According to PET-OMat-S (machine-learned potential), Ta3W2Ru5 (space group P2/m) (under 16 GPa) has a volume of 14.8 Å³/atom.
According to GGA-PBEsol, cotunnite (PbCl2) (space group Pnma) ([100] axis strained uniaxially by +1.6%) has an E_strained − E_unstrained of 0.613 meV/atom and a stress along the uniaxial loading direction (positive for tension) of 0.476 GPa.
According to GGA-PBEsol, Au7Ag (space group Pmmm) ([001] axis strained uniaxially by +0.75%) has a density of states at the Fermi level of 0.297 states/eV per atom.
At the TPSS level, Ag2Ni3SbO8 (space group R-3m) shows an electronic density of states near the Fermi level (within about 0.4 eV) of 0.390 states/eV per atom, a spin polarization P close to the Fermi level of 87.52 % and a max. atomic spin moment ms of 0.890 μ_B.
At the GGA-PBE level, GaBAsSb (space group R3m) shows a ρ of 5.463 g cm⁻³, a ⟨dNN⟩ of 2.245 Å, a cell parameter a of 3.888 Å, a unit cell dimension c of 19.31 Å and a mean distance between the gallium site and the 4 closest atoms of 2.490 Å.
At the GGA-PBEsol level, Fe2Co3Ni3 (space group Fmmm) shows a calculated VBM–CBM gap of 0.00 eV.
At the GGA-PBEsol level, MgScGaO4 (space group R3m) ((0001) in-plane biaxial strain of -1.6%) shows a cell parameter a of 3.247 Å, a unit cell dimension c of 25.44 Å, a ρ of 4.354 g cm⁻³, a ⟨dNN⟩ of 1.959 Å, a shortest Ga–neighbor distance in the first coordination shell of 1.875 Å and a distance from gallium to the furthest atom in its first coordination sphere of 1.981 Å.
According to PET-OMAD-S (machine-learned potential), 4H-SiC (relaxed from P63mc polymorph 2) has a formation energy per atom of -0.27 eV atom⁻¹. In experiments on it, the formation enthalpy is -66.6 kJ/mol (4H).
According to GGA-PBE, cubic SrZrO3 has a VRH Poisson's ratio of 0.255, a longitudinal acoustic velocity (polycrystalline average) of 7.261 km s⁻¹, a polycrystalline transverse sound velocity of 4.165 km s⁻¹ and an elastic Debye temperature θD of 564.1 K. When SrZrO3 (Pnma) is measured, the Poisson's ratio is 0.25.
According to LDA, NbMoRuCo (space group Pmmm) ((100) in-plane biaxial strain of +0.5%) has a volume of 13.8 Å³/atom.
According to MACE-MPA-0 (machine-learned potential), Cu3Au-type La3In has a longitudinal acoustic velocity (polycrystalline average) of 3.136 km s⁻¹, a polycrystalline transverse sound velocity of 1.820 km s⁻¹ and an elastic Debye temperature θD of 188.0 K.
According to GGA-PBE, Ti3NbCo8 (space group P-4m2) ([110] axis strained uniaxially by -2%) has an electronic density of states near the Fermi level (within about 0.4 eV) of 1.403 states/eV per atom.
According to MS2, MnPtAs (space group F-43m) (NSP calculation) has an energy difference ΔE with respect to the ferromagnetically initialised state of 1875 meV per Mn atom.
According to GGA-PBEsol, Hg2SeTe (space group R3m) has a lowest zone-centre optic mode frequency (negative when imaginary) of 19.03 cm⁻¹.
At the RPBE level, Pt3Sb2Se2 (space group I213) (remark: doubtful: it includes the strain energy of another functional's geometry) shows a formation energy per atom of -0.26 eV atom⁻¹.
At the GGA-PBE level, GeSi2N4 (space group Pm) (-3% uniaxial strain along [001], other dimensions held) shows a calculated VBM–CBM gap of 3.57 eV.
At the PET-OMat-S+D3(BJ) (machine-learned potential) level, Cu2ZnSnSe4 (space group I-42m) shows a volume of 22.9 Å³/atom. Experimentally, Cu2ZnSnSe4 (I-42m) has a volume of 22.93 Å³/atom (diffraction).
At the vdW-DF-C09 level, LuTlTe2 (space group I4/mcm) (remark: doubtful) shows a hole effective mass (harmonic mean over directions) of 0.283 m0.
At the GGA-PBE level, ZnCdSn2O6 (space group R3) shows an average electron effective mass of 0.18 m0.
According to LDA, CaFCl (space group P4/nmm) (+1.5% biaxial strain in the (001) plane) has a lattice strain Δd/d0 of the (001) planes of -1.765 %.
According to GGA-PBEsol, ZrTi2GeO8 (space group P2) has an average electron effective mass of 1.04 m0.
According to PBE+U, Mn4Nb2O9 (space group P-3c1) has a volume of 12.2 Å³/atom. Measurements on it find a volume of 10.96 Å³/atom (diffraction).
At the PET-MAD-S 1.6 (machine-learned potential) level, KCdSb (space group P4/nmm) ((001) in-plane biaxial strain of -2%) shows a lowest zone-centre optic mode frequency (negative when imaginary) of 50.16 cm⁻¹.
According to GGA-PBEsol, TiSiO4 (space group C2) has a formation energy per atom of -2.96 eV atom⁻¹.